According to r2SCAN+rVV10, delafossite-type TaCuN₂ has a net magnetic moment μ of 0.00 μB/atom.
According to HSEsol, Li3TaSe4 [I-42m] has a calculated E_gap of 3.11 eV.
According to GGA-PBE, monoclinic Bi₈Te₅S₇ [Pm, #6] has a cell volume per atom of 31.6 Å3/atom.
According to r²SCAN, hexagonal Ta₅Si₃ has a max. atomic moment of 0.06 μB, a net magnetization of 0.03 T, a magnitude of the spin polarisation of the Fermi-level density of states of 18 % and an energy of the lowest non-ferromagnetic order relative to the ferromagnetic state of 2 meV per magnetic atom.
According to r²SCAN, MnPdGa4 [I4/mmm] has a max. atomic moment of 2.72 μB, a net magnetization of 0.00 T, a magnitude of the spin polarisation of the Fermi-level density of states of 0.0 % and an energy of the lowest non-ferromagnetic order relative to the ferromagnetic state of -203 meV per magnetic atom.
According to GGA-PBE, KTaH6 [P-4m2] (no spin) has a cell volume per atom of 11.1 Å3/atom.
According to r²SCAN, hexagonal NiZr₆Te₂ [P6̄2m, #189] has a cell volume per atom of 21.3 Å3/atom.
At the r²SCAN level, tetragonal Al₂Sc₃Li [P4/nmm, #129] shows a formation enthalpy of -0.33 eV atom⁻¹.
Experimentally, CoO(OH) (R-3m) has a density of 4.72 g/cm³. According to r²SCAN, CoO(OH) [Pmn21] has a D_calc of 5.60 g/cc, a ΔE vs. competing phases of 10 meV per atom and a cohesive energy (E_coh) of 4.42 eV atom⁻¹.
According to r²SCAN, rhombohedral GdNaSe₂ [R3̄m, #166] has a net magnetic moment μ of 0.00 μB/atom.
At the r²SCAN level, La2InGa2 [P4/mbm] shows a D_calc of 6.67 g/cc, a ΔE vs. competing phases of 34 meV per atom, a cohesive energy (E_coh) of 3.90 eV atom⁻¹ and a N(EF) of 0.70 per eV per atom.
At the GGA-PBE level, LiMgSn [P-6m2] shows a D_calc of 3.87 g/cc, a cohesive energy (E_coh) of 2.31 eV atom⁻¹ and a N(EF) of 0.29 per eV per atom.
According to r2SCAN+U, orthorhombic VCr₂O₅ [Cmcm, #63] has a formation enthalpy of -2.36 eV atom⁻¹.
At the r²SCAN level, cubic CaLiN [F4̄3m, #216] shows a modulus of rigidity of 20 GPa and an elastic modulus of 56 GPa.
According to r2SCAN+U, NaMn3O6 [Cmcm] has a D_calc of 3.79 g/cc.
At the r²SCAN level, tetragonal AlAuS₂ [I4̄2d, #122] shows a net magnetic moment μ of 0.00 μB/atom.
At the r²SCAN level, cubic Ni₂₀Mg₂B₇ [Fm3̄m, #225] shows a D_calc of 7.71 g/cc, a ΔE vs. competing phases of 64 meV per atom, a cohesive energy (E_coh) of 5.04 eV atom⁻¹ and a N(EF) of 0.27 per eV per atom.
At the GW (G0W0@r2SCAN) level, rhombohedral LuTlSe₂ [R3̄m, #166] (start: r²SCAN) shows a calculated E_gap of 1.88 eV.
At the GGA-PBE level, hexagonal Pd₃Y₄La₃ [P6₃mc, #186] shows a net magnetic moment μ of 0.06 μB/atom.
At the r²SCAN level, zircon-type ScAsO₄ shows a bulk modulus B of 162 GPa.
At the r²SCAN level, rhombohedral V₂Ni₃S₆ [R3̄, #148] shows a net magnetic moment μ of 0.18 μB/atom.
At the r²SCAN level, cubic AlCo₁₆Fe₆Zr₆ [Fm3̄m, #225] shows a calculated E_gap of 0.00 eV.
At the r²SCAN level, monoclinic VBeCaN₃ [Cc, #9] shows a cell volume per atom of 12.8 Å3/atom.
At the r2SCAN+D4 level, monoclinic ZnPS₃ [C2/m, #12] shows a formation enthalpy of -0.53 eV atom⁻¹.
Experiment gives ZnBaO2 (P3121) a volume of 17.00 Å³/atom (diffraction). At the GGA-PBE level, trigonal ZnBaO₂ [P3₁21, #152] shows a cell volume per atom of 17.3 Å3/atom.
According to GGA-PBE, triclinic AlLiSi₂N₄ [P1, #1] has a D_calc of 3.06 g/cc and a cohesive energy (E_coh) of 5.55 eV atom⁻¹.
According to GGA-PBE, rhombohedral Ta₃HfO₆ [R3̄, #148] (NM calculation) has a D_calc of 9.56 g/cc and a cohesive energy (E_coh) of 7.59 eV atom⁻¹.
According to r²SCAN, monoclinic Fe₄SrBa₃O₁₀ [C2, #5] has a max. atomic moment of 3.45 μB, a net magnetization of 0.00 T and an energy of the lowest non-ferromagnetic order relative to the ferromagnetic state of -325 meV per magnetic atom.
At the r²SCAN level, Ni3VS4 [P-43m] shows a net magnetic moment μ of 0.37 μB/atom.
According to HSE, tetragonal SrNa₂P₄O₁₂ [I4̄, #82] has a calculated E_gap of 7.36 eV.
According to r²SCAN, rhombohedral Ba₃WO₉B₂ [R3m, #160] has a bulk modulus B of 83 GPa.
At the r²SCAN level, monoclinic CuNi₂O₅B [P2/m, #10] shows a formation enthalpy of -1.46 eV atom⁻¹.